DFT results

crystal  space group  system  lab value  functional  remark  calculated band gap [eV]
KBiZr2O6  Pmm2  -  -  PBE  -  3.28
K2TaNbO6  R3m  -  KTa0.5Nb0.5O3 (alloy): band gap 3.6 eV  PBE0@PBE  -  4.76
Ag3VO4  P-1  biaxial ε∥ = +3%, (001) plane  -  PBEsol  doubtful: it relaxed to a cell whose proportions differ from the given one's by over 8%  0.92
CaTiMoO6  P312  +2% uniaxial strain along [0001]  -  r2SCAN  -  3.05
anatase HfO2  I4_1/amd  -  HfO2 (monoclinic, P21/c): band gap 6.0 eV (approximate)  LDA  -  4.46
ThCu2Sn2  P4/nmm  biaxial ε∥ = +2%, (001) plane  -  PBEsol  -  0.00
Mg2CdZnS4  Cm  -  -  r2SCANh  -  3.39
PbSe  Cmcm  -  PbSe (cubic, Fm-3m): band gap 0.27 eV (300 K)  GW (G0W0 from PBE)  -  1.15
GaSe  P63/mmc  -  GaSe (layered): band gap 2.05 eV  WC+SOC  -  0.00
Si3P4  P6_3  -  -  r2SCAN+D3(BJ)  -  0.44
HfZrTi2O8  Pm  -  -  PBE  -  2.11
GaAl6P7  Cm  -3% biaxial strain in the (010) plane, other dimensions held  -  PBEsol  -  1.08
LiPbAlP2  Pmmm  -  -  PBE  -  0.00
Nb2WMo2  C2/m  under uniaxial strain of +2.4% in the [010] direction  -  PW91  -  0.00
Bi3Sb  Pm  uniaxially strained by +2.25% along [001], zero transverse strain  -  PBE+D3  -  0.00
Ba2HfTiO6  Pmm2  -  BaHf0.5Ti0.5O3 (alloy, amorphous): optical gap 4.6 eV (film, spectroscopic ellipsometry)  PBE0  -  4.57
rock-salt AgCl  -  sheared by +3.38% between the [110] and [001] axes  unstrained AgCl (rock-salt, Fm-3m): band gap 3.3 eV (indirect)  RPBE  -  1.01
WMoSe4  Pmma  -  Mo0.5W0.5Se2 (monolayer, P63/mmc): optical gap 1.57 eV (monolayer, 300 K, photoluminescence)  LDA  -  0.73
ScCoSi  Pnma  -  -  LDA (VWN)  -  0.00
Mg2ZnSTe2  P3m1  -  -  PBE  -  0.58
In4Te2SeS  P3m1  P3m1 ordered phase, 25% dissimilar pairs  -  PBE+D3  doubtful: the gap is so narrow that the bands may be crossed or inverted  0.10
AgCu3O2  Cmce  -  -  GLLB-SC  -  0.98
GeBi4Te7  P-3m1  -  band gap 0.21 eV (electrical resistivity)  LDA  -  0.38
Be3ZnO4  Amm2  -  -  HSE06@PBE  -  5.46
Sc2AlN3  P-3m1  under uniaxial strain of +1.2% in the [0001] direction  -  PBE  -  0.45
ordered Si0.5Ge0.5  P3m1  -  Si0.5Ge0.5 (alloy, amorphous): optical gap 1.43 eV (film, hydrogenated a-Si,Ge:H, about 50 at.% Ge, magnetron sputtered, Tauc plot)  HSE06@PBE  -  0.90
ThOs2Si2  I4/mmm  -1.5% uniaxial strain along [001]  -  PBEsol  -  0.00
HfSSe  P3m1  -3.6% biaxial (0001) strain at constant perpendicular cell length  -  rev-vdW-DF2  doubtful: so small a gap may close between the k-points  0.10
HfSnO4  Cmmm  -  -  HSE06  -  3.84
CrNbO4  I-4m2  +3% biaxial (001) strain at constant perpendicular cell length  unstrained CrNbO4 (alloy, P42/mnm): band gap 2.39 eV (UV-vis diffuse reflectance)  PBEsol  -  0.00
V6GaSi  Pm-3  biaxial ε∥ = -4.5%, (001) plane  -  PBEsol  -  0.00
MgCd2SSe2  Imm2  biaxial ε∥ = -1.2%, (001) plane  -  HSE03  -  1.94